DFT (PBEsol) predicts that triclinic ordered NbAs₀.₇₅P₀.₂₅ (P1, triclinic) (P1 ordering, 50% unlike pairs) has an average volume per atom of 16.7 Å3/atom.

PBE+D3 predicts that monoclinic LaCuSTe (P2₁/c, monoclinic) ((010) in-plane biaxial strain of -1.5%) has an average volume per atom of 23.0 Å3/atom. As measured, unstrained LaCuSTe (P21/c) has a volume of 23.46 Å³/atom (153 K, diffraction).

PET-OMat-S (machine-learned potential) predicts that hexagonal Mn₅Sn₃ (P6₃/mcm, hexagonal) has an average volume per atom of 17.2 Å3/atom.

optB88-vdW gives trigonal PtSeTe (P3m1, trigonal) ((10-10) in-plane biaxial strain of -3.6%) an average volume per atom of 23.0 Å3/atom.

DFT (PBE) predicts that MnP-type CrP has an average volume per atom of 12.1 Å3/atom. In experiments on it, the volume is 12.47 Å³/atom (diffraction).

GFN1-xTB (tight binding) gives monoclinic Ga₃AlSbPAs₂ (Pm, monoclinic) an average volume per atom of 24.1 Å3/atom.

PET-OMat-S (machine-learned potential) gives AlMoN2 (P-3m1) an average volume per atom of 9.3 Å3/atom.

DFT (PBE) predicts that rhombohedral La₂PbZrO₆ (R-3, rhombohedral) has an average volume per atom of 16.8 Å3/atom.

SevenNet-0 (machine-learned potential) predicts that Zr2NO (R-3m) has an average volume per atom of 12.3 Å3/atom.

PBE+U gives hexagonal CsRb₂Co₂F₉ (P6₃/mmc, hexagonal) an average volume per atom of 17.8 Å3/atom.

DFT (PBE) predicts that tetragonal Ba₂AlTaO₆ (P4/mmm, tetragonal) has an average volume per atom of 13.3 Å3/atom.

MACE-MPA-0 (machine-learned potential) predicts that monoclinic ordered Ge₁.₅Si₁.₅N₄ (Pm, monoclinic) has an average volume per atom of 11.6 Å3/atom.